Simulation summary

trigonal PdTeSe in No. 164 by vdW-DF-cx -> N(E) within ~0.4 eV of E_F 0.463 states/eV per atom
rhombohedral CaY3Al8 in No. 160 by revTPSS -> N(E) within ~0.4 eV of E_F 0.539 states/eV per atom
Ba5Ga5Sn in P-6m2 by DFT-HSE06 -> N(E) within ~0.4 eV of E_F 0.293 states/eV per atom
orthorhombic Ba4NiBiO8 in No. 65, ε_[001] = +4.5%, uniaxial by DFT-r2SCAN -> N(E) within ~0.4 eV of E_F 0.170 states/eV per atom, E_strain 14.00 meV atom⁻¹, applied uniaxial stress (σ > 0 for tension) 6.267 GPa
trigonal Ga3Al5N7P in No. 156 by OFR2 -> N(E) within ~0.4 eV of E_F 0.056 states/eV per atom
In4Ga3N6Sb in R3m by SOGGA11 -> N(E) within ~0.4 eV of E_F 0.102 states/eV per atom
trigonal Pb3SnCd2Te6 in No. 156 by AM05 -> N(E) within ~0.4 eV of E_F 0.120 states/eV per atom
hexagonal HfFe6Ge6 in No. 191, -1.6% (10-10) biaxial strain by AM05 -> N(E) within ~0.4 eV of E_F 0.991 states/eV per atom, spin polarisation in the vicinity of the Fermi level -41.52 %, largest local magnetic moment (spin contribution) 1.291 μB [lab value: unstrained HfFe6Ge6 (P6/mmm): ordered moment = 1.9 μB (for Fe, powder neutron diffraction at low temperature)]